Compound, Symmetry, Case, experimental value, Functional, Remark, Calculated band gap [eV]
MgCN2, R-3m, "-3% uniaxial strain along [0001], other dimensions held", -, r2SCAN+rVV10, -, 4.44
Pb4ZnSSe4, I4/m, -, -, r²SCAN, -, 0.92
CsGeSbI6, P-31m, -, -, revPBE0, -, 1.39
Si2GeC3, Cm, Cm order with 50% unlike pairs, -, HSE06, -, 2.95
Ni2PdCoMn2, P4/mmm, at 4 GPa, -, PBEsol, -, 0.00
LiCoC2O6, R-3, -, -, HSE06, -, 4.31
SnCa2GeO6, I4/m, -, -, evGW@r2SCAN, -, 5.10
SbTeSe3, P2_1/m, at 1.5 GPa, -, PBEsol, -, 0.00
Ni2Mn3, P4/mmm, -, -, r²SCAN, doubtful: it relaxed to a cell whose proportions differ from the given one's by over 8%, 0.00
TeO3, P6_322, -, "TeO3 (VF3-type rhombohedral (phase I, beta-TeO3), R-3c): band gap 3.25 eV (powder)", r2SCAN50, -, 5.04
Al2InScO6, Cm, on the lattice of InGaAl2O6, -, HSE06, -, 4.71
CrGeO4, P-421m, on the lattice of MoGeO4, -, PBEsol+DMFT, -, 0.00